Simulation summary

| Compound | Space group | Case | Method | Remark | Work function [eV] | experimental value |
|---|---|---|---|---|---|---|
| Hf2ZrC3 | P-3m1 | (10-10) surface, 5.7 Å film | DFT-PBEsol | - | 4.11 | - |
| hcp Y(10-10) surface | P6_3/mmc, No. 194 | 9.3 Å film | DFT-PBEsol | - | 3.37 | Y (P63/mmc): work function = 3.1 eV (photoelectric measurement) |
| Cu2Au(11-20) surface | P-3m1, No. 164 | 4.2 Å film | DFT-PBE | - | 4.72 | - |
| CuSnO2 | P4mm, No. 99 | ultrathin sheet, 1 layer | DFT-r2SCAN | doubtful | 5.30 | - |
| Ag | - | (11-20) slab, about 7 Å thick, with Au for the outermost Ag | DFT-PBEsol | doubtful | 4.99 | - |
| Pt2GeSi(010) surface | P2_1/m, No. 11 | 7.3 Å film | DFT (LDA) | - | 5.00 | - |
| AlSb | R-3m, No. 166 | ultrathin sheet, 1 layer | r2SCAN+D3(BJ) | doubtful | 4.31 | AlSb (zincblende, F-43m): work function = 4.86 eV |
| PdPtSTe | R3m | sheet, 2 layers | rev-vdW-DF2 | doubtful | 5.77 | - |
| MoNbSe4 | Cm, No. 8 | ultrathin sheet, 1 layer | PBE+D3(BJ) | - | 5.45 | - |
| half-Heusler HfNiSn | F-43m | (110) surface, 10.8 Å film | DFT-r2SCAN | - | 4.32 | - |
| Heusler SnTiRu2(110) surface | Fm-3m, No. 225 | 4.4 Å film | DFT-PBEsol | - | 4.49 | - |
| ZrTi3Te4P2 | - | sheet | DFT-PBEsol | - | 5.01 | - |
| Al5Mn2(100) surface | P4/mbm, No. 127 | 8.8 Å film | DFT-PBE | - | 4.11 | - |
| TiZrSi4(110) surface | F222, No. 22 | 4.3 Å film | DFT-PBE | - | 3.29 | - |
| L12 Ir3Zr(111) surface | Pm-3m, No. 221 | 11.5 Å film | DFT-PBEsol | - | 5.04 | - |
| PbK2PCl(100) surface | Cmmm, No. 65 | 13.1 Å film | DFT-r2SCAN | - | 2.98 | - |
| Pb2SnSi3Ge6(10-10) surface | P31m, No. 157 | 18.7 Å film | DFT-HSE06 | - | 4.13 | - |
| Ir3Nb | - | (111) slab, about 9 Å thick, with Co for the outermost Ir | DFT-PBEsol | - | 4.59 | - |
| SnPbSi6 | R3m | (11-20) surface, 4.1 Å film | DFT-PBE | - | 4.73 | - |
| Heusler MnCo2Si(110) surface | - | 7.9 Å film | DFT-PBEsol | - | 4.89 | - |
| NiCoFe2B2(110) surface | Fmm2, No. 42 | 7.1 Å film | DFT-r2SCAN | - | 4.40 | - |
| Te-I(0001) surface | - | 8.0 Å film | DFT (LDA) | doubtful | 5.15 | Te (P3121): work function = 4.73 eV (thermal work function) |
| InHg3(100) surface | Pmmn, No. 59 | 8.5 Å film | DFT-PBEsol | - | 4.26 | - |
| rhombohedral Bi(0001) surface | R-3m, No. 166 | 15.5 Å film | r2SCAN+D4 | doubtful | 4.12 | Bi (R-3m): work function = 4.17 eV (contact potential) |
| WSiGe | Pmmn | (010) surface, 16.1 Å film | DFT-r2SCAN | - | 4.60 | - |
| PtHfSi(010) surface | Pnma, No. 62 | 7.7 Å film | DFT-PBE | - | 4.53 | - |
| WSi2 | - | (001) slab, about 12 Å thick, with As for the outermost Si | SCAN | - | 5.02 | - |
| NbTaP2(110) surface | Pmm2, No. 25 | 10.5 Å film | DFT-PBEsol | - | 3.99 | - |
| rock-salt ZrN(001) surface | Fm-3m, No. 225 | 6.8 Å film | DFT-r2SCAN | doubtful | 2.07 | ZrN (Fm-3m): work function = 3.9 eV |
| rutile VO2 | P42/mnm | (100) surface, 11.3 Å film | WC | - | 5.79 | VO2 (P21/c): work function = 4.81 eV |
| NiCoGe2(010) surface | Pmc2_1, No. 26 | 17.6 Å film | DFT-r2SCAN | - | 4.42 | - |
| Fe3Mn2(010) surface | Fmmm, No. 69 | 5.9 Å film | optB88-vdW | doubtful | 4.76 | - |